Calculated properties

BiRuO3 in Pm-3m by r²SCAN => N(E) within ~0.2 eV of E_F 0.565 states/eV per atom, spin polarization near the Fermi level -75.40 %, maximum local spin moment 0.871 μB
B2 ruthenium aluminide in Pm-3m by PET-MAD-S 1.6 (machine-learned potential) => compression modulus 200 GPa [expt.: bulk modulus = 208 GPa (polycrystal, experimental column of Table 8)]
layered LiTiO2 in R-3m by WC => N(E) within ~0.2 eV of E_F 0.397 states/eV per atom, avg. Fermi velocity v_F 3.859 10⁵ m/s
NaYAsBr in R3m, +2% biaxial strain in the (0001) plane, other dimensions held by GW (G0W0@PBEsol) => calculated band gap 3.03 eV
YAlN2 in P3m1 by HSE => calculated band gap 2.92 eV
BaAl2ZrO6 in P21/m by MACE-MPA-0 (machine-learned potential) => V/N 14.7 Å³/atom
CuHf in Pm-3m by revPBE (remark: doubtful) => magnetization M 0.29 μB per atom
Ni3Sn4 in C2/m, biaxially strained by -0.5% in the (001) plane by GGA-PBEsol => V/N 17.4 Å³/atom [expt.: unstrained Ni3Sn4 (C2/m): volume = 17.86 Å³/atom (diffraction)]
Si3GeSn2 in I-4m2, external pressure of 3 GPa by GGA-PBEsol => V/N 24.0 Å³/atom
Y5Pb3 in P63/mcm by SCAN => calculated band gap 0.00 eV
ordered PtNiGe0.75Sn1.25 in Pm by revTPSS (remark: doubtful: it includes the strain energy of another functional's geometry) => enthalpy of formation -0.44 eV per atom
Ni3Ag2CuSn2 in Pm, (010) in-plane biaxial strain of +1.5%, no out-of-plane cell relaxation by GGA-PBEsol => N(E) within ~0.2 eV of E_F 0.498 states/eV per atom, energy relative to the unstrained structure 5.672 meV atom⁻¹, mean in-plane normal stress in the tension-positive convention 4.134 GPa
ordered Sn0.5Si0.5O2 in Cmmm, biaxially strained by -1.5% in the (001) plane by GGA-PBEsol (remark: without LO-TO splitting) => highest optical phonon frequency at Γ 858 cm-1
Y2PtZn in P4/mmm, +0.5% biaxial strain in the (001) plane by r²SCAN => lowest optical-branch frequency at the BZ center (negative for an imaginary mode) 84.51 cm-1
CaMg2Sb2 in P-3m1, biaxially strained by -1.5% in the (0001) plane by GGA-PBEsol => lowest optical-branch frequency at the BZ center (negative for an imaginary mode) 79.63 cm-1, mean high-frequency relative permittivity 10.69, polarization-averaged long-wavelength refractive index 3.270
Ti2Ru4IrAl3 in P4mm by SevenNet-0 (machine-learned potential) => enthalpy of formation -0.84 eV per atom